Relaxed structures from a DFT study of Br on F's site in MgF2 (P42/mnm)

They can include metastable forms and reference structures, such as a clean host or a free molecule. Learned potentials proposed many of the starting structures, and made any amorphous part.

A periodic cell (BrF127Mg64, charge +3, atomic moments summing to 0.9 μB), relaxed in r2SCAN:
192
Lattice="-9.2388 -9.2388 0 9.2388 -9.2388 0 0 -9.2388 12.1788" pbc="T T T"
F 7.756 -10.721 0.022
F 6.098 -7.859 0.013
F 1.364 -7.835 0.003
F 3.214 -6.03 0.008
F 1.342 -3.215 -0.001
F -1.258 -15.271 0.069
F -3.47 -7.7 0.173
F 1.297 -14.401 1.062
F -0.783 -17.564 1.543
Mg -2.354 -16.14 1.529
F -3.693 -14.755 1.505
F -5.533 -12.979 1.52
F -0.887 -12.994 1.511
F 3.651 -12.972 1.498
Mg -6.942 -11.627 1.517
Mg -2.3 -11.579 1.514
Mg 6.844 -11.613 1.52
Mg 2.284 -11.501 1.496
F -8.329 -10.151 1.493
F -3.678 -10.177 1.521
F 5.516 -10.159 1.518
F 0.904 -10.129 1.521
F -5.642 -8.614 1.497
F -0.948 -8.389 1.517
F 3.71 -8.334 1.512
Mg -4.899 -6.927 1.478
Mg -2.106 -6.893 1.513
Mg 2.296 -6.939 1.513
F 0.852 -5.553 1.516
F -3.718 -5.438 1.511
F -0.989 -3.771 1.514
Br 1.147 -16.061 1.837
F -3.488 -7.696 2.817
F -3.177 -17.1 3.022
F 3.327 -15.361 2.978
F -1.372 -15.227 3.025
Mg -4.62 -13.882 3.036
F -7.899 -12.455 3.027
F -3.201 -12.472 3.048
F 1.368 -12.463 3.026
F -1.374 -10.697 3.042
F 3.216 -10.674 3.038
F 7.773 -10.723 3.009
Mg 4.604 -9.24 3.036
F 1.368 -7.836 3.029
F 3.218 -6.03 3.015
Mg -0.018 -4.626 3.046
Mg -0.063 -18.73 3.119
Mg 4.562 -13.696 3.11
F 5.969 -12.437 3.064
F -6.049 -10.733 3.056
Mg -4.645 -9.426 3.076
Mg 0.001 -9.254 3.05
F -1.436 -6.035 3.08
F 1.471 -17.404 3.197
Mg -0.134 -13.686 3.173
F -0.887 -17.604 4.513
F 3.732 -17.587 4.534
F -3.681 -14.78 4.538
F 0.95 -14.776 4.497
F 5.461 -14.755 4.536
F -5.532 -12.978 4.539
F -1.008 -8.344 4.513
F 3.699 -8.335 4.542
Mg 2.307 -6.925 4.532
F 0.9 -5.523 4.544
F 0.883 -19.477 4.622
Mg -2.308 -16.196 4.57
F 3.626 -12.963 4.612
F 8.291 -12.957 4.551
Mg -6.943 -11.628 4.588
Mg 6.896 -11.557 4.599
Mg -2.324 -11.535 4.598
Mg 2.276 -11.515 4.585
F -3.675 -10.126 4.575
F 0.885 -10.138 4.567
F 5.52 -10.149 4.551
Mg -2.357 -6.901 4.6
Mg 2.388 -16.167 4.682
F -0.946 -12.928 4.689
F -6.005 -15.267 6.042
F 1.371 -7.828 6.04
F -1.424 -19.869 6.079
Mg -0.015 -18.483 6.119
Mg 4.619 -18.493 6.12
F -3.224 -17.087 6.072
F 1.4 -17.08 6.096
F 5.988 -17.063 6.085
F -1.361 -15.296 6.062
F 3.235 -15.257 6.141
F 7.815 -15.259 6.082
Mg -4.611 -13.862 6.057
Mg 0.01 -13.88 6.146
Mg 4.607 -13.843 6.141
F -7.851 -12.486 6.099
F 1.375 -12.462 6.088
F 5.985 -12.458 6.088
F -3.24 -12.429 6.092
F -6.021 -10.642 6.057
F -1.404 -10.611 6.094
F 3.207 -10.641 6.088
Mg -0.024 -9.213 6.08
Mg 4.605 -9.24 6.071
Mg -0.017 -4.627 6.066
Mg -6.931 -16.171 7.53
F -0.935 -22.196 7.577
Mg -2.327 -20.783 7.606
Mg 2.302 -20.774 7.593
F -3.725 -19.379 7.598
F 0.9 -19.374 7.621
F -5.558 -17.576 7.593
F -0.936 -17.561 7.611
F 3.707 -17.567 7.615
Mg -2.326 -16.168 7.592
Mg 6.928 -16.167 7.625
F -8.327 -14.785 7.575
F 0.916 -14.781 7.631
F 5.539 -14.768 7.628
F -3.675 -14.741 7.566
F -0.923 -12.956 7.628
F 3.683 -12.957 7.64
F -5.531 -12.926 7.56
Mg -2.288 -11.524 7.608
Mg 2.297 -11.546 7.611
F -3.687 -10.127 7.624
F 0.921 -10.116 7.606
F -0.896 -8.308 7.625
Mg 2.303 -16.184 7.666
F -5.948 -15.221 9.003
Mg -4.591 -13.803 9.045
Mg 0.015 -23.101 9.053
F -3.259 -21.679 9.121
F 1.385 -21.687 9.113
F -1.42 -19.86 9.116
F 3.23 -19.859 9.101
Mg -4.652 -18.483 9.096
Mg -0.039 -18.453 9.133
Mg 4.628 -18.46 9.14
F -3.291 -17.045 9.139
F -1.416 -15.267 9.123
F 7.884 -15.282 9.15
Mg -0.014 -13.868 9.142
Mg 4.621 -13.876 9.148
F -3.221 -12.427 9.111
F 1.361 -12.447 9.131
Mg 0.045 -9.206 9.126
F 1.363 -17.064 9.161
F 6.057 -17.084 9.166
F -7.791 -17.029 9.159
F 3.232 -15.279 9.16
F -1.363 -10.606 9.166
F 3.209 -10.647 9.152
F -0.967 -22.178 10.513
Mg -6.763 -16.025 10.505
F 3.635 -22.187 10.576
Mg -2.335 -20.772 10.61
Mg 2.295 -20.712 10.597
F -3.69 -19.351 10.623
F 0.9 -19.336 10.627
Mg -2.355 -16.138 10.612
F -3.736 -14.717 10.635
Mg -2.332 -11.555 10.614
Mg 2.297 -11.608 10.634
F 0.963 -24.006 10.663
F 5.539 -19.377 10.657
F -5.6 -17.601 10.722
F -1.019 -17.585 10.699
F 3.712 -17.567 10.667
Mg 2.3 -16.172 10.672
Mg 6.97 -16.167 10.664
F 0.901 -14.763 10.661
F 5.58 -14.769 10.684
F -0.944 -12.958 10.66
F 3.696 -12.985 10.658
F 0.967 -10.101 10.705
F 8.453 -17.532 10.761
Mg -0.098 -22.907 12.012
Mg 4.574 -22.937 12.072
F 5.974 -21.672 12.144
F 1.319 -21.555 12.104
Mg -4.636 -18.673 12.136
F -1.43 -15.271 12.131
F -3.215 -21.696 12.16
F -6.02 -19.996 12.167
F -1.38 -19.932 12.164
F 3.242 -19.895 12.159
Mg 0.002 -18.497 12.16
Mg 4.622 -18.468 12.173
F -5.833 -15.361 12.154
Mg -0.013 -13.867 12.162
Mg 4.607 -13.871 12.17
Mg -0.122 -9.469 12.162

A periodic cell (BrF127Mg64, charge +3, atomic moments summing to 0.9 μB), relaxed in r2SCAN:
192
Lattice="-9.2388 -9.2388 0 9.2388 -9.2388 0 0 -9.2388 12.1788" pbc="T T T"
F 1.368 -12.495 0.045
F 5.982 -12.418 0.024
F 3.23 -10.704 -0.001
Mg -4.539 -9.476 0.018
Mg 0.018 -9.28 0.005
F 1.366 -7.842 0
F -1.383 -6.054 0.047
Mg 0 -4.616 0.018
Mg 4.635 -13.711 0.09
F -5.645 -6.145 0.069
F 1.142 -15.553 0.643
F -0.862 -17.543 1.429
F -8.255 -10.028 1.426
Mg -2.316 -16.163 1.494
F -3.665 -14.743 1.5
F -5.54 -12.969 1.507
Mg -6.939 -11.574 1.521
Mg -2.267 -11.599 1.538
Mg 2.299 -11.527 1.547
F 0.905 -10.156 1.533
F 5.546 -10.143 1.513
F -5.486 -8.471 1.45
F -0.999 -8.386 1.481
F 3.688 -8.362 1.51
Mg 2.309 -6.939 1.514
F 0.931 -5.511 1.515
F -0.947 -3.745 1.529
F -0.847 -13.063 1.554
F 3.652 -12.982 1.583
Mg 6.919 -11.564 1.563
F -3.611 -10.166 1.552
Mg -2.31 -6.908 1.561
F -3.669 -5.464 1.569
Mg 2.707 -16.175 1.674
Mg 0.05 -18.423 3.021
F -3.201 -17.068 3.012
F 1.467 -16.974 2.972
F -1.317 -15.275 2.993
Mg -4.621 -13.867 3.022
F -3.191 -12.474 3.046
F 1.375 -12.519 3.033
F -7.879 -12.416 3.023
F -6.002 -10.652 3.012
F 7.896 -10.607 3.001
Mg -0.015 -9.236 3.04
Mg 4.623 -9.238 3.029
F -3.27 -7.817 3.021
F 1.368 -7.833 3.027
F 3.243 -6.047 3.026
Mg 0.006 -4.626 3.037
F 3.272 -15.179 3.146
Mg 4.673 -13.79 3.126
F 6.018 -12.405 3.069
F -1.351 -10.707 3.051
F 3.224 -10.663 3.053
Mg -4.586 -9.294 3.076
F -1.375 -6.051 3.057
Mg -0.12 -13.755 3.228
F 0.949 -19.317 4.534
F 3.692 -17.564 4.531
F -0.891 -17.539 4.529
Mg -2.313 -16.176 4.544
F -3.674 -14.753 4.533
F 8.322 -12.955 4.54
F -5.544 -12.95 4.525
Mg -6.938 -11.536 4.548
F 5.556 -10.116 4.55
F 3.693 -8.345 4.549
Mg 2.311 -6.943 4.539
F 0.943 -5.526 4.544
Mg 2.304 -16.149 4.632
F 0.894 -14.747 4.574
F 5.565 -14.746 4.595
F 3.703 -12.936 4.606
Mg -2.33 -11.518 4.591
Mg 2.31 -11.546 4.58
Mg 6.967 -11.511 4.561
F -3.694 -10.129 4.585
F 0.919 -10.144 4.559
F -0.931 -8.351 4.558
Mg -2.308 -6.932 4.578
F -0.973 -12.93 4.694
Mg -4.619 -13.846 6.029
Mg 0.019 -4.632 6.03
F 1.376 -21.676 6.061
F -1.373 -19.858 6.067
Mg 4.606 -18.458 6.096
Mg -0.013 -18.446 6.077
F 6.006 -17.065 6.088
F -3.26 -17.049 6.087
F 1.364 -17.037 6.109
F -5.972 -15.275 6.055
F -1.394 -15.278 6.073
F 3.235 -15.262 6.12
Mg 4.635 -13.851 6.114
F 1.368 -12.457 6.085
F -3.263 -12.433 6.084
F 6.004 -12.421 6.062
F -6.012 -10.631 6.059
F -1.391 -10.628 6.109
F 3.217 -10.642 6.111
Mg 0.014 -9.23 6.075
Mg 4.604 -9.239 6.055
F 1.417 -7.822 6.125
F -1.353 -6.054 6.094
Mg -0.004 -13.875 6.153
F -0.95 -22.2 7.505
F -5.603 -12.961 7.542
Mg -2.306 -20.782 7.562
Mg 2.291 -20.745 7.566
F -3.662 -19.353 7.564
F 0.918 -19.346 7.58
F -0.991 -17.583 7.641
F 3.675 -17.59 7.615
Mg 2.31 -16.169 7.641
Mg 6.932 -16.172 7.6
Mg -6.842 -16.117 7.573
Mg -2.34 -16.142 7.573
F -8.274 -14.765 7.624
F 0.924 -14.755 7.646
F -3.716 -14.724 7.608
F 5.572 -14.744 7.626
F -0.953 -12.979 7.633
F 3.681 -12.974 7.618
Mg -2.334 -11.558 7.58
Mg 2.285 -11.587 7.598
F -3.706 -10.137 7.608
F 0.928 -10.129 7.632
F -0.908 -8.35 7.63
F -5.552 -17.607 7.671
Mg -0.071 -23.014 8.987
Mg -4.665 -13.711 9.041
F -3.256 -21.661 9.094
F 1.35 -21.64 9.087
F -1.381 -19.908 9.098
F 3.242 -19.933 9.127
Mg -4.614 -18.669 9.074
Mg 0.015 -18.509 9.113
Mg 4.603 -18.489 9.127
F 1.367 -17.075 9.149
F 5.987 -17.067 9.102
F -1.391 -15.29 9.087
Mg -0.007 -13.855 9.144
Mg 4.61 -13.865 9.128
F -3.276 -12.425 9.11
F -1.417 -10.76 9.141
F 3.217 -10.732 9.125
Mg -0.129 -9.384 9.093
F -7.913 -17.109 9.248
F -5.835 -15.34 9.164
F 3.227 -15.277 9.154
F 7.92 -15.316 9.158
F 1.332 -12.426 9.15
F -3.446 -16.939 9.322
F 0.985 -23.649 10.547
F -0.977 -22.189 10.542
Mg -2.308 -20.804 10.614
Mg 2.296 -20.796 10.644
F -3.632 -19.407 10.624
F 8.163 -17.742 10.626
Mg -4.868 -16.155 10.634
Mg 6.86 -16.196 10.624
F -3.649 -14.686 10.647
F 5.554 -14.744 10.645
Mg -2.372 -11.606 10.642
F 3.669 -22.253 10.672
F 0.916 -19.409 10.657
F 5.533 -19.392 10.652
F -5.563 -17.872 10.669
F -0.929 -17.647 10.657
F 3.687 -17.603 10.657
Mg 2.305 -16.183 10.663
Mg -2.074 -16.135 10.655
F 0.88 -14.78 10.668
F -0.991 -13.031 10.666
F 3.691 -12.976 10.656
Mg 2.296 -11.595 10.654
F 0.929 -10.07 10.682
Br -7.915 -16.458 11.045
F -3.414 -16.96 11.989
F -1.357 -24.5 12.103
Mg -0.143 -22.957 12.078
F -3.198 -21.702 12.175
F -5.981 -19.988 12.174
F -1.344 -19.978 12.174
Mg 9.035 -18.671 12.168
Mg 4.605 -18.494 12.173
F 6.009 -17.073 12.175
F 3.231 -15.283 12.173
Mg 4.613 -13.872 12.169
F 1.331 -12.413 12.171
F -1.442 -10.792 12.171

A periodic cell (BrF127Mg64, charge +3, atomic moments summing to 0.9 μB), relaxed in r2SCAN with forces of up to 0.14 eV/Å left:
192
Lattice="-9.2388 -9.2388 0 9.2388 -9.2388 0 0 -9.2388 12.1788" pbc="T T T"
F -1.351 -15.328 0.043
Mg -4.63 -13.857 0.021
Mg 0.027 -13.847 0.004
Mg 4.436 -9.211 0.002
Mg 7.29 -9.195 0.008
F 3.261 -6.075 0.004
F -1.298 -1.678 0
F -3.433 -7.701 0.169
Br 1.248 -16.91 1.181
F 5.735 -10.029 1.349
F -3.717 -14.689 1.544
F -5.591 -12.952 1.495
F -0.922 -13.012 1.535
F 3.673 -12.989 1.504
Mg -2.26 -11.608 1.525
Mg 2.283 -11.563 1.526
Mg -6.98 -11.546 1.544
F -3.604 -10.202 1.505
F 0.944 -10.136 1.512
F -5.488 -8.684 1.517
F -0.926 -8.385 1.502
Mg -4.985 -6.908 1.509
Mg -2.125 -6.903 1.515
Mg 2.3 -6.929 1.528
F -3.711 -5.467 1.51
F 0.91 -5.539 1.512
F -0.97 -3.86 1.533
Mg -2.361 -16.017 1.641
F 0.963 -14.648 1.554
Mg 6.929 -11.719 1.554
F 3.688 -8.366 1.552
F -1.309 -17.718 1.654
F -8.278 -10.08 1.717
F -3.438 -7.701 2.862
F 3.382 -15.343 3.021
F -7.891 -12.456 3.046
F 7.8 -10.786 3.04
F -1.36 -10.688 3.042
F 3.298 -10.685 3.011
Mg 0.003 -9.258 3.034
F 1.365 -7.824 3.031
F 3.224 -6.028 3.031
Mg -0.178 -18.603 3.13
F -3.319 -16.981 3.084
F -1.335 -15.28 3.102
Mg -4.671 -13.813 3.065
Mg 0.026 -13.832 3.096
Mg 4.543 -13.725 3.128
F -3.248 -12.428 3.055
F 1.391 -12.411 3.063
F 5.933 -12.418 3.059
F -5.977 -10.763 3.075
Mg -4.561 -9.456 3.083
Mg 4.633 -9.224 3.074
F -1.394 -6.052 3.067
Mg 0.02 -4.649 3.075
F 1.112 -16.966 3.167
F 3.685 -17.63 4.483
F -1.007 -8.349 4.506
F 0.89 -19.384 4.585
F -1.022 -17.642 4.61
Mg -2.334 -16.153 4.617
Mg 2.354 -16.146 4.576
F -3.688 -14.72 4.553
F 1.001 -14.709 4.583
F 5.512 -14.703 4.555
F -5.575 -12.966 4.588
F -0.909 -12.971 4.59
F 8.291 -12.991 4.566
F 3.632 -12.937 4.629
Mg -6.969 -11.57 4.592
Mg -2.28 -11.576 4.579
Mg 6.911 -11.582 4.622
Mg 2.291 -11.5 4.591
F -3.627 -10.127 4.612
F 0.922 -10.105 4.553
F 5.554 -10.137 4.564
F 3.675 -8.37 4.572
Mg -2.362 -6.897 4.565
Mg 2.314 -6.934 4.551
F 0.926 -5.527 4.58
Mg -0.027 -9.217 6.042
F 1.366 -21.68 6.112
F -1.384 -19.915 6.109
Mg -0.004 -18.481 6.122
Mg 4.604 -18.476 6.088
F -3.261 -17.055 6.116
F 1.392 -17.061 6.063
F 5.94 -17.023 6.051
F -5.985 -15.29 6.065
F -1.362 -15.276 6.101
F 3.257 -15.286 6.097
Mg -4.615 -13.852 6.077
Mg 0.017 -13.853 6.108
Mg 4.58 -13.829 6.13
F 5.979 -12.452 6.115
F -3.226 -12.433 6.097
F 1.354 -12.393 6.117
F -1.36 -10.656 6.09
F -6.008 -10.641 6.08
F 3.207 -10.625 6.116
Mg 4.619 -9.244 6.097
F 1.364 -7.831 6.061
F -1.417 -6.017 6.062
Mg -0.003 -4.626 6.096
Mg -6.921 -16.186 7.547
F -1.01 -8.301 7.519
F -0.921 -22.226 7.625
Mg -2.299 -20.807 7.629
Mg 2.32 -20.768 7.608
F -3.709 -19.407 7.616
F 0.941 -19.356 7.636
F -5.554 -17.604 7.626
F -0.935 -17.586 7.625
F 3.694 -17.584 7.607
Mg -2.307 -16.167 7.611
Mg 2.3 -16.182 7.611
Mg 6.881 -16.122 7.562
F -8.301 -14.781 7.601
F -3.667 -14.733 7.595
F 0.954 -14.739 7.619
F 5.522 -14.735 7.614
F -0.922 -12.96 7.639
F -5.539 -12.942 7.585
Mg -2.285 -11.536 7.592
Mg 2.258 -11.495 7.63
F -3.648 -10.094 7.628
F 3.651 -12.925 7.661
F 0.861 -10.073 7.654
F -5.963 -15.267 9.045
Mg -0.148 -9.071 9.032
Mg 0.055 -23.113 9.114
F -3.224 -21.716 9.142
F 1.399 -21.686 9.123
F -1.364 -19.92 9.142
Mg -4.602 -18.499 9.113
Mg -0.022 -18.47 9.141
Mg 4.645 -18.442 9.106
F -7.861 -17.082 9.106
F -3.246 -17.061 9.14
F 1.363 -17.052 9.145
F 6.009 -17.013 9.141
F -1.373 -15.293 9.134
F 3.247 -15.291 9.131
F 7.907 -15.291 9.088
Mg 0.012 -13.89 9.123
Mg 4.616 -13.869 9.121
Mg -4.609 -13.836 9.066
F -3.258 -12.391 9.114
F 3.299 -19.886 9.16
F 1.313 -12.363 9.197
F -1.328 -10.645 9.204
F 3.137 -10.604 9.226
Mg -6.783 -16.141 10.53
F -0.906 -22.284 10.65
F 3.659 -22.198 10.582
Mg -2.261 -20.846 10.644
Mg 2.282 -20.778 10.623
F -3.646 -19.428 10.61
F 0.935 -19.36 10.643
F 3.703 -17.597 10.627
Mg -2.337 -16.154 10.625
Mg 2.309 -16.165 10.644
Mg 6.94 -16.006 10.593
F -3.687 -14.698 10.636
F -0.946 -13.063 10.644
Mg -2.282 -11.691 10.615
F 0.986 -24.057 10.699
F -5.441 -17.594 10.677
F -0.988 -17.603 10.699
F 8.157 -17.626 10.664
F 0.967 -14.733 10.66
F 5.549 -14.722 10.671
F 3.717 -13.034 10.659
Mg 2.395 -11.713 10.667
F 5.785 -19.234 10.841
F -7.841 -17.47 11.592
Mg 4.571 -22.971 12.084
F -6.058 -19.936 12.127
Mg -4.551 -18.69 12.124
F -5.826 -15.352 12.13
F -1.385 -15.299 12.136
F -3.228 -21.697 12.171
F 1.389 -21.677 12.157
F 5.967 -21.67 12.166
F -1.344 -19.95 12.169
F 3.251 -19.946 12.167
Mg 0.015 -18.509 12.164
F 1.407 -17.086 12.171
F 5.991 -17.006 12.175
Mg 0.019 -13.883 12.17
F 1.313 -12.382 12.153

A periodic cell (BrF51Mg26, charge +2), relaxed in r2SCAN with forces of up to 0.18 eV/Å left:
78
Lattice="9.2388 0 -3.0447 0 4.6194 -9.1341 4.6194 9.2388 0" pbc="T T T"
F 10.388 8.717 -11.15
Mg 6.843 6.918 -10.667
F 8.245 10.085 -10.676
Mg 11.411 11.411 -10.704
F 10.182 12.959 -10.69
F 8.119 5.342 -10.602
Br 10.487 7.006 -10.369
Mg 4.646 4.476 -9.176
F 3.432 7.766 -9.192
F 7.819 7.813 -9.179
Mg 4.616 9.398 -9.22
F 12.418 12.246 -9.185
F 7.91 12.345 -9.164
Mg 9.127 4.367 -9.125
Mg 9.119 9.295 -9.093
F 10.553 10.581 -9.128
F 5.986 10.719 -9.141
F 5.8 6.152 -9.008
F 0.897 3.743 -7.675
F 8.268 5.415 -7.681
F 5.604 3.688 -7.631
F 3.668 5.244 -7.629
Mg 7.074 6.922 -7.632
Mg 4.159 7.02 -7.56
F 10.142 8.306 -7.642
F 5.523 8.387 -7.631
F 3.629 10.042 -7.625
F 8.248 10.103 -7.576
Mg 11.52 11.479 -7.59
Mg 6.946 11.589 -7.625
F 12.926 10.144 -7.518
F 5.774 6.177 -6.278
F 10.592 6.003 -6.158
F 3.26 3.131 -6.071
F 7.836 3.158 -6.081
Mg 4.657 4.451 -6.068
Mg 9.226 4.555 -6.145
F 7.844 7.807 -6.111
Mg 9.229 9.232 -6.084
F 10.588 10.645 -6.068
F 5.979 10.739 -6.137
Mg 4.63 9.43 -6.001
F 1.442 5.603 -5.923
F 3.533 7.815 -5.927
F 8.147 5.505 -4.751
Mg 2.311 2.264 -4.568
Mg 6.927 2.279 -4.556
F 0.845 3.57 -4.553
F 10.148 3.712 -4.583
F 5.629 3.754 -4.551
F 3.745 5.5 -4.621
Mg 11.462 6.908 -4.633
Mg 6.865 7.002 -4.596
F 10.17 8.376 -4.597
F 8.267 10.086 -4.567
F 8.34 0.897 -4.467
Mg 2.376 6.928 -4.544
F 5.623 8.489 -4.537
Mg 9.021 4.752 -3.219
F 10.406 6.148 -3.171
F 3.296 3.23 -3.139
Mg 4.645 4.656 -3.083
F 5.968 6.105 -3.07
F 12.409 7.631 -3.057
F 7.865 7.787 -3.057
Mg 9.211 9.221 -3.064
F 1.426 1.442 -2.96
F 5.948 1.423 -3.039
F 7.869 3.169 -3.014
F 3.262 7.827 -3.017
Mg 13.629 9.048 -3.008
Mg 4.652 9.267 -2.979
Mg 2.446 2.452 -1.616
F 3.616 5.489 -1.588
F 3.65 0.871 -1.472
F 5.559 3.794 -1.54
Mg 6.913 6.955 -1.542
F 5.566 8.417 -1.42

A periodic cell (BrF127Mg64, charge +2), relaxed in r2SCAN with forces of up to 0.12 eV/Å left:
192
Lattice="-9.2388 -9.2388 0 9.2388 -9.2388 0 0 -9.2388 12.1788" pbc="T T T"
F -1.341 -15.258 0.027
Mg 9.084 -9.391 0.02
F 3.214 -6.033 0
F -3.457 -7.704 0.144
F 1.232 -14.362 1.012
F -1.008 -17.712 1.544
Mg -2.339 -16.188 1.524
F -3.694 -14.765 1.505
F -5.54 -12.976 1.516
F -0.907 -12.999 1.519
F 3.664 -12.987 1.515
Mg -6.949 -11.604 1.515
Mg -2.293 -11.59 1.516
Mg 6.879 -11.575 1.518
Mg 2.269 -11.533 1.491
F -3.656 -10.18 1.518
F -8.338 -10.146 1.482
F 0.9 -10.132 1.522
F 5.522 -10.147 1.513
F -5.586 -8.62 1.515
F -0.957 -8.382 1.508
F 3.686 -8.345 1.509
Mg -2.163 -6.903 1.507
Mg 2.292 -6.935 1.509
F -3.728 -5.464 1.509
F 0.864 -5.545 1.509
F -0.984 -3.765 1.509
Mg -5.061 -6.852 1.567
Br 1.28 -16.068 1.798
F -3.467 -7.698 2.855
F -3.242 -17.074 3.041
F -1.391 -15.257 3.029
Mg -4.619 -13.877 3.034
F -7.894 -12.458 3.022
F -3.217 -12.462 3.046
F 1.376 -12.477 3.033
F 5.988 -12.411 3.05
F -1.378 -10.689 3.037
F 3.21 -10.679 3.029
F 7.807 -10.735 3.036
Mg -0.01 -9.249 3.047
Mg 4.595 -9.245 3.036
F 1.358 -7.83 3.025
F 3.216 -6.031 3.016
Mg -0.022 -4.621 3.039
Mg -0.085 -18.657 3.091
Mg -0.07 -13.792 3.118
F -6.037 -10.734 3.056
Mg -4.618 -9.427 3.083
F -1.426 -6.043 3.059
F 1.479 -17.465 3.215
F 3.533 -15.303 3.204
Mg 4.606 -13.676 3.157
F -0.918 -17.6 4.538
F 3.745 -17.618 4.548
F -3.69 -14.766 4.545
F 0.95 -14.78 4.549
F -5.542 -12.974 4.542
F -1.005 -8.346 4.522
F 3.676 -8.345 4.546
Mg 2.298 -6.925 4.533
F 0.899 -5.523 4.54
F 0.842 -19.495 4.611
Mg -2.321 -16.188 4.565
Mg 2.382 -16.184 4.631
F 5.587 -14.665 4.6
F -0.922 -12.958 4.621
F 8.287 -12.968 4.557
F 3.658 -12.918 4.643
Mg -6.959 -11.611 4.58
Mg -2.299 -11.561 4.584
Mg 6.908 -11.551 4.604
Mg 2.271 -11.516 4.582
F -3.657 -10.143 4.586
F 0.886 -10.131 4.564
F 5.516 -10.149 4.553
Mg -2.347 -6.896 4.596
F -6.013 -15.266 6.046
F 1.363 -7.823 6.048
F -1.424 -19.862 6.093
Mg -0.012 -18.476 6.102
F -3.243 -17.077 6.078
F 1.41 -17.085 6.089
F 5.987 -17.059 6.084
F -1.378 -15.286 6.067
F 3.25 -15.273 6.122
Mg -4.617 -13.856 6.056
Mg 0.01 -13.883 6.12
Mg 4.612 -13.842 6.148
F -7.852 -12.486 6.097
F -3.225 -12.441 6.088
F 1.368 -12.447 6.091
F 5.979 -12.431 6.106
F -6.026 -10.644 6.057
F -1.385 -10.635 6.089
F 3.194 -10.629 6.095
Mg -4.619 -9.258 6.115
Mg -0.027 -9.216 6.084
Mg 4.601 -9.239 6.072
F -1.395 -6.042 6.097
Mg -0.018 -4.627 6.065
Mg -6.941 -16.165 7.542
F -0.941 -22.193 7.575
Mg -2.33 -20.772 7.61
Mg 2.296 -20.772 7.587
F -3.732 -19.366 7.609
F 0.899 -19.368 7.616
F -5.569 -17.57 7.594
F -0.939 -17.556 7.604
F 3.707 -17.573 7.617
Mg -2.332 -16.165 7.591
Mg 2.309 -16.179 7.639
Mg 6.923 -16.167 7.624
F -8.33 -14.777 7.577
F 0.921 -14.773 7.623
F 5.539 -14.76 7.639
F -3.687 -14.74 7.572
F -0.923 -12.96 7.616
F 3.671 -12.953 7.641
F -5.534 -12.925 7.562
Mg -2.286 -11.529 7.603
Mg 2.287 -11.54 7.615
F -3.683 -10.13 7.619
F 0.918 -10.107 7.619
F -0.909 -8.317 7.626
F -5.959 -15.222 9.019
Mg 0.002 -23.098 9.054
F -3.273 -21.663 9.119
F 1.376 -21.68 9.105
F -1.423 -19.854 9.118
F 3.228 -19.864 9.097
Mg -4.666 -18.469 9.105
Mg 4.628 -18.467 9.137
Mg -0.043 -18.444 9.123
F 1.361 -17.056 9.143
F -3.298 -17.038 9.141
F -1.414 -15.273 9.123
F 7.868 -15.277 9.142
Mg -0.014 -13.87 9.132
Mg 4.607 -13.86 9.148
Mg -4.601 -13.803 9.052
F -3.226 -12.424 9.107
F 1.35 -12.433 9.137
Mg 0.029 -9.201 9.142
F 6.038 -17.08 9.158
F -7.806 -17.027 9.16
F 3.227 -15.275 9.151
F -1.366 -10.616 9.159
F 3.193 -10.632 9.154
F -0.983 -22.178 10.51
Mg -6.795 -16.018 10.525
F 0.935 -23.999 10.629
F 3.636 -22.18 10.582
Mg -2.344 -20.768 10.611
Mg 2.283 -20.714 10.594
F -3.696 -19.342 10.623
F 0.903 -19.318 10.614
Mg -2.364 -16.137 10.623
F -3.717 -14.695 10.623
F -0.948 -12.969 10.648
Mg -2.328 -11.559 10.614
Mg 2.283 -11.579 10.645
F 5.535 -19.384 10.654
F -5.612 -17.59 10.719
F -1.017 -17.581 10.691
F 3.69 -17.58 10.657
F 8.407 -17.526 10.74
Mg 2.297 -16.171 10.661
Mg 6.941 -16.154 10.661
F 0.902 -14.761 10.655
F 5.552 -14.755 10.666
F 3.681 -12.971 10.661
F 0.948 -10.07 10.729
Mg -0.128 -22.933 12.013
Mg 4.586 -22.941 12.078
F 1.279 -21.523 12.079
Mg -4.622 -18.639 12.146
F -5.813 -15.332 12.118
F -1.427 -15.272 12.139
F -3.22 -21.693 12.156
F 5.979 -21.664 12.157
F -6.013 -19.974 12.169
F -1.384 -19.931 12.157
F 3.24 -19.911 12.159
Mg -0.005 -18.499 12.157
Mg 4.611 -18.475 12.17
F 1.358 -17.071 12.175
F 6.03 -17.077 12.166
Mg -0.016 -13.861 12.16
Mg 4.609 -13.869 12.172
F 1.343 -12.447 12.173
F -1.45 -10.734 12.168
